Computed values

Formula; Space group; Case; Functional; Calculated band gap [eV]; experiment
PbCdTe2; R3m; -; LDA; 0.7; -
Zn3SeTe2; P3m1; -2% biaxial strain in the (0001) plane; HSE06@PBE; 1.4; -
ordered Hf0.75Zr0.25O2; I-42m; -; HSE06@PBE; 6.4; -
β-HgS; -; -; HSE06; 0.4; HgS (F-43m): optical gap = 0.54 eV (film, absorption edge from transmission and reflection)
In3PSb2; I4/mmm; at 3 GPa; PBEsol; 0.0; -
wurtzite MgO; P6_3mc; -; HSE06@PBE; 5.1; MgO (NaCl type, Fm-3m): band gap = 8.0 eV
cubic BaTiO3; -; +2% isotropic strain within the (001) plane; HSE03; 2.7; unstrained BaTiO3 (Pm-3m): band gap = 3.41 eV (thermal gap from high-temperature equilibrium conductivity (above 600 C), conductivity minimum vs PO2)
Sr3Mg3N4; P2/m; constrained to the Ca3Mg3N4 lattice; PBE; 0.0; -
ScBN2; P3m1; -; GW (G₀W₀@PBE); 2.9; -
HfZr3O8; P1; +3% uniaxial strain along [001], other dimensions held; HSE06@PBE; 5.7; -
wurtzite GaP; -; -; PBE0@PBE; 2.7; GaP (wurtzite, P63mc): band gap = 2.13 eV (nanostructure, 4 K)
ordered Sn0.1Si0.4Ge0.5; Cm; uniaxial strain ∥ [010]: +0.75%; GFN1-xTB (tight binding); 0.3; -
AlB2N3; Fmm2; at 2 GPa; GW (G₀W₀@PBE); 4.0; -
NiSb2; Pnnm; -2.4% isotropic strain within the (001) plane; SCAN; 0.0; -
Ca2AuAs; Fm-3m; +1.5% biaxial strain in the (110) plane; HSE06; 0.3; -
rutile HfO2; -; -; WC; 4.0; HfO2 (monoclinic, P21/c): band gap = 5.7 eV
GaSb3N4; P-43m; -; HSE06; 0.0; -
GeBi2Te4; I-4m2; at 2 GPa; PBE; 0.0; GeBi2Te4 (R-3m) at ambient pressure: band gap = 0.2 eV (0 K)
Zn4SeTe3; P-4m2; -; HSE03; 1.9; -
Cd5SeTe4; I-4; +4.5% uniaxial strain along [110], other dimensions held; HSE06@PBE; 1.2; unstrained Cd5SeTe4 (alloy, F-43m): band gap = 1.43 eV (photoluminescence)
B2NP; R3m; Pm order with 50% unlike pairs; HSE06@PBE; 1.2; -
AuGaO2; P3m1; constrained to the AuAlO2 lattice; PBE; 0.0; -
ZnTe; F-43m; +0.75% isotropic strain within the (001) plane; GW (G₀W₀@PBE); 2.2; unstrained ZnTe (zincblende, F-43m): band gap = 2.28 eV (300 K)
Sr2HfSnO6; P4/m; -; r2SCAN; 4.2; -